DFT results

| crystal | space group | case | method | remark | average volume per atom [A^3/atom] | experiment |
|---|---|---|---|---|---|---|
| Mg2OSc6 | Fm-3m | -3.6% biaxial strain in the (001) plane | MACE-MPA-0 (machine-learned potential) | - | 21 | - |
| CuLi8 | I4/mmm | +1% biaxial strain in the (100) plane | DFT (PBEsol) | - | 18 | - |
| BrCsI | C2/m | C2/m order with 50% unlike pairs | MACE-MPA-0 (machine-learned potential) | - | 55 | - |
| HfLa2Pt4Sc2Zr | C222 | - | SevenNet-0 (machine-learned potential) | doubtful: it relaxed to a cell whose proportions differ from the given one's by over 8% | 24 | - |
| GaN6Sc4Y | P3m1 | - | MACE-MPA-0 (machine-learned potential) | - | 12 | - |
| SiO2 | P21 | - | HSE06 hybrid DFT | - | 16 | SiO2 (P3221): volume = 12.54 Å³/atom (diffraction) |
| Lu2Mo2C3 | C2/m | - | SevenNet-l3i5 (machine-learned potential) | - | 14 | - |
| MoSe4Te2W2 | P3m1 | +1.5% biaxial strain in the (0001) plane | HSE06+D3 | - | 23 | - |
| copper metasilicate | R-3 | - | PET-OMat-S (machine-learned potential) | - | 9 | - |
| LiPd2Zn | Fm-3m | - | r2SCAN meta-GGA | - | 13 | - |
| V2Hf2C3 | R3m | - | MACE-MPA-0 (machine-learned potential) | - | 12 | - |
| Co8Ni | I4/mmm | - | HSE12s | doubtful: it relaxed to a cell whose proportions differ from the given one's by over 8% | 12 | - |
| NiAs-type nickel(II) sulfide | - | - | DFT (PBEsol) | - | 13 | volume = 13.71 Å³/atom (300 K, diffraction) |
| Ag2HfO4Rb2 | C222 | - | DFT (PBEsol) | - | 21 | - |
| CuGeP3Si | Cm | - | DFT (PBEsol) | - | 18 | - |
| SiGe4C3 | I-42m | - | GFN1-xTB (tight binding) | - | 15 | - |